Simulation summary

Within PET-OMAD-S (machine-learned potential), Mg2HfGeSe6 [R3] is found to have a wavenumber of the lowest-lying optical phonon at the Brillouin zone centre (negative if imaginary) of 62.00 cm⁻¹.
Co2Al2SnSi [Imma] was studied in MACE-MPA-0 (machine-learned potential), where its shear modulus (VRH average) equals 60.27 GPa, its Hill-averaged Young's modulus equals 156.0 GPa, its Hill-averaged Poisson ratio equals 0.294, its longitudinal wave speed cL in a polycrystal equals 5.935 km s⁻¹, its polycrystalline transverse sound velocity equals 3.207 km s⁻¹ and its Debye temperature from elastic constants equals 431.7 K.
ZnCo2Y [R3m] was studied in PET-OMat-S (machine-learned potential), where its E_form equals -0.17 eV atom⁻¹.
Within PBEsol, Y2AgO2 [I4/mmm] is found to have a calculated VBM–CBM gap of 0.00 eV.
Au2Sc3Mg3 [P-62m] was studied in r2SCAN, where its ρ equals 5.822 g cm⁻³, its ⟨dNN⟩ equals 2.900 Å, its unit-cell edge length a equals 7.594 Å, its c lattice constant equals 3.436 Å and its mean distance between the gold site and the 11 closest atoms equals 2.992 Å.
B2Al4AsSb5 [P3m1] was studied in PET-OMat-S (machine-learned potential), where its wavenumber of the lowest-lying optical phonon at the Brillouin zone centre (negative if imaginary) equals 32.59 cm⁻¹.
Within HSE06, ordered Sn0.375Si0.125Ge0.5 [Pmm2] (under 6 GPa pressure) (remark: doubtful) is found to have a calculated VBM–CBM gap of 0.30 eV.
IrO2 [P42/mnm] (under uniaxial strain of +2% in the [100] direction) was studied in vdW-DF-cx, where its cell volume per atom equals 10.6 A^3/atom. In the lab, unstrained IrO2 (P42/mnm) shows a volume of 10.68 Å³/atom (diffraction).
Within LAK, ordered Mg0.25Cd0.75Se0.25Te0.75 [Pm] (remark: doubtful: it includes the strain energy of another functional's geometry) is found to have an E_form of -0.75 eV atom⁻¹.
Within HSE06, In3Cd2NaBa6 [Immm] ((010)-plane biaxial strain: +2%) is found to have a near-Fermi-level density of states (DOS, window half-width ≈ 0.4 eV) of 0.722 states/eV per atom, a strain energy per atom of 3.008 meV atom⁻¹ and a mean biaxial stress (tension positive) of 0.552 GPa.
Within optB88-vdW+U, PtMnO4 [P-1] is found to have a calculated VBM–CBM gap of 0.72 eV.
Within r2SCAN, TaB2F8 [C2/m] is found to have a calculated VBM–CBM gap of 0.00 eV.
Within PBEsol, CoRu3 [P4/mmm] is found to have a near-Fermi-level density of states (DOS, window half-width ≈ 0.4 eV) of 1.242 states/eV per atom and a frequency of the highest optical mode at Γ in the computed cell of 249.0 cm⁻¹.
Within MACE-MPA-0 (machine-learned potential), Fe4Mo [I4/m] (remark: without LO-TO splitting) is found to have an ω_max(Γ) of 263 cm⁻¹.
Within r2SCAN, Rh2LaSi2P [I4/mmm] is found to have an E_form of -0.97 eV atom⁻¹.
GeSi5 [P3m1] was studied in HSE06, where its calculated direct gap Eg,dir equals 2.167 eV.